Q: What does QSGW with the vertex give for copper mercury gallium telluride (CuHg2GaTe4) [I-42m, tetragonal]?
A: The vertex-corrected QSGW band gap is 0.63 eV and the minimum direct band gap from QSGW with vertex corrections is 0.63 eV.

Q: What does QSGW with the vertex give for TiS2 [R-3m]?
A: The vertex-corrected QSGW band gap is 0.55 eV and the minimum direct band gap from QSGW with vertex corrections is 0.92 eV.
Measurements on TiS2 (C6, P-3m1) find an optical gap of 0.7 eV (298 K, Ti1+xS2, x near 0).

Q: What does QSGW with the vertex give for Ca2PO3N [Pnma, orthorhombic]?
A: The vertex-corrected QSGW band gap is 7.54 eV and the minimum direct band gap from QSGW with vertex corrections is 7.54 eV.

Q: What does QSGW with the vertex give for calcium cyanamide [R-3m, rhombohedral]?
A: The vertex-corrected QSGW band gap is 6.53 eV and the minimum direct band gap from QSGW with vertex corrections is 7.19 eV.

Task: estimate the QSGW with the vertex result for Ruddlesden-Popper Ca3Ti2O7.
Answer: vertex-corrected QSGW band gap 5.10 eV and minimum direct band gap from QSGW with vertex corrections 5.16 eV
In the lab, it shows a band gap of 3.94 eV (single crystal, 300 K, optical absorption).

Q: What does QSGW with the vertex give for Mg2InTaO6 [R3]?
A: The vertex-corrected QSGW band gap is 7.02 eV and the minimum direct band gap from QSGW with vertex corrections is 7.12 eV.

Task: estimate the QSGW with the vertex result for potassium tin arsenide (KSnAs) [P6_3mc, hexagonal].
Answer: vertex-corrected QSGW band gap 1.49 eV and minimum direct band gap from QSGW with vertex corrections 1.49 eV
In experiments on it, the band gap is 0.65 eV (powder, diffuse reflectance).

Task: estimate the QSGW with the vertex result for ordered InAs0.75P0.25 [P-43m, cubic].
Answer: vertex-corrected QSGW band gap 0.72 eV and minimum direct band gap from QSGW with vertex corrections 0.72 eV

Q: What does QSGW with the vertex give for wolframite InTaO4 [P2/c]?
A: The vertex-corrected QSGW band gap is 6.56 eV and the minimum direct band gap from QSGW with vertex corrections is 6.74 eV.

Task: estimate the QSGW with the vertex result for CdIn2GeN4 [Pmn2_1, orthorhombic].
Answer: vertex-corrected QSGW band gap 1.86 eV and minimum direct band gap from QSGW with vertex corrections 1.86 eV

Q: What does QSGW with the vertex give for Ga3SiCN3 [Pm]?
A: The vertex-corrected QSGW band gap is 4.37 eV and the minimum direct band gap from QSGW with vertex corrections is 4.37 eV.

Task: estimate the QSGW with the vertex result for copper diphosphide [P2_1/c, monoclinic].
Answer: vertex-corrected QSGW band gap 1.43 eV and minimum direct band gap from QSGW with vertex corrections 1.46 eV
When CuP2 (P21/c) is measured, the band gap is 1.51 eV (optical absorption edge at room temperature).

Q: What does QSGW with the vertex give for gallium monoxide [Imm2, orthorhombic]?
A: The vertex-corrected QSGW band gap is 4.08 eV and the minimum direct band gap from QSGW with vertex corrections is 4.13 eV.

Task: estimate the QSGW with the vertex result for RuTeSe [P2_13, cubic].
Answer: vertex-corrected QSGW band gap 1.07 eV and minimum direct band gap from QSGW with vertex corrections 1.30 eV

Q: What does QSGW with the vertex give for titanium aluminum oxide (Ti6Al2O) [Fm-3m, cubic]?
A: The vertex-corrected QSGW band gap is 0.00 eV.

Q: What does QSGW with the vertex give for AgInGeSe4 [I-4, tetragonal]?
A: The vertex-corrected QSGW band gap is 2.18 eV and the minimum direct band gap from QSGW with vertex corrections is 2.18 eV.
In experiments on AgInGeSe4 (tetragonal), the band gap is 1.58 eV.

Task: estimate the QSGW with the vertex result for B20 ruthenium monosilicide.
Answer: vertex-corrected QSGW band gap 0.36 eV and minimum direct band gap from QSGW with vertex corrections 0.47 eV
As measured, it has a band gap of 0.31 eV (activated resistivity).

Task: estimate the QSGW with the vertex result for SbSiTe3 [R-3].
Answer: vertex-corrected QSGW band gap 1.20 eV and minimum direct band gap from QSGW with vertex corrections 1.37 eV
In experiments on it, the band gap is 0.6 eV (powder, optical absorption edge).

Q: What does QSGW with the vertex give for ordered GeSe0.25S0.75 [P-1, triclinic]?
A: The vertex-corrected QSGW band gap is 1.96 eV and the minimum direct band gap from QSGW with vertex corrections is 1.96 eV.

Q: What does QSGW with the vertex give for tin selenide (Sn5Se4) [P2_1/c, monoclinic]?
A: The vertex-corrected QSGW band gap is 0.42 eV and the minimum direct band gap from QSGW with vertex corrections is 0.78 eV.

Task: estimate the QSGW with the vertex result for orthorhombic BiSbSe3 [Pnma, orthorhombic].
Answer: vertex-corrected QSGW band gap 1.45 eV and minimum direct band gap from QSGW with vertex corrections 1.52 eV

Q: What does QSGW with the vertex give for SrBeSbH [P3m1, trigonal]?
A: The vertex-corrected QSGW band gap is 2.33 eV and the minimum direct band gap from QSGW with vertex corrections is 3.16 eV.

Q: What does QSGW with the vertex give for rhombohedral aluminum carbide?
A: The vertex-corrected QSGW band gap is 2.62 eV and the minimum direct band gap from QSGW with vertex corrections is 3.32 eV.
Experiment gives Al4C3 (R-3m) a band gap of 2.0 eV (approximate value).

Task: estimate the QSGW with the vertex result for B1 lead telluride.
Answer: vertex-corrected QSGW band gap 1.11 eV and minimum direct band gap from QSGW with vertex corrections 1.11 eV
Measurements on it find a band gap of 0.31 eV (rock salt, 300 K) and a smallest direct gap of 0.32 eV (rocksalt, 300 K, direct).

Task: estimate the QSGW with the vertex result for hexagonal gallium nitride.
Answer: vertex-corrected QSGW band gap 3.84 eV and minimum direct band gap from QSGW with vertex corrections 3.84 eV
As measured, it has a band gap of 3.4 eV (hexagonal) and a band gap of 3.3 eV (0 K, direct).

Q: What does QSGW with the vertex give for Ag2CdSiS4 [Pc, monoclinic]?
A: The vertex-corrected QSGW band gap is 3.05 eV and the minimum direct band gap from QSGW with vertex corrections is 3.12 eV.
In experiments on Ag2CdSiS4 (Pmn21), the band gap is 2.56 eV (powder, diffuse reflectance).

Task: estimate the QSGW with the vertex result for magnesium zinc oxide (Mg5ZnO6) [C2/m, monoclinic].
Answer: vertex-corrected QSGW band gap 7.49 eV and minimum direct band gap from QSGW with vertex corrections 8.00 eV

Q: What does QSGW with the vertex give for In2SeS2 [I4_1md, tetragonal]?
A: The vertex-corrected QSGW band gap is 3.43 eV and the minimum direct band gap from QSGW with vertex corrections is 3.43 eV.

Task: estimate the QSGW with the vertex result for CaMgGe [Pnma].
Answer: vertex-corrected QSGW band gap 0.54 eV and minimum direct band gap from QSGW with vertex corrections 0.65 eV

Q: What does QSGW with the vertex give for marcasite-type ruthenium diarsenide [Pnnm, orthorhombic]?
A: The vertex-corrected QSGW band gap is 0.81 eV and the minimum direct band gap from QSGW with vertex corrections is 1.18 eV.
Measurements on it find a band gap of 0.8 eV (powder, 300 K, optical reflectance).

Q: What does QSGW with the vertex give for barium hafnium selenide (BaHfSe3) [P-1, triclinic]?
A: The vertex-corrected QSGW band gap is 1.10 eV and the minimum direct band gap from QSGW with vertex corrections is 1.10 eV.

Task: estimate the QSGW with the vertex result for spinel zinc gallate.
Answer: vertex-corrected QSGW band gap 5.94 eV and minimum direct band gap from QSGW with vertex corrections 6.16 eV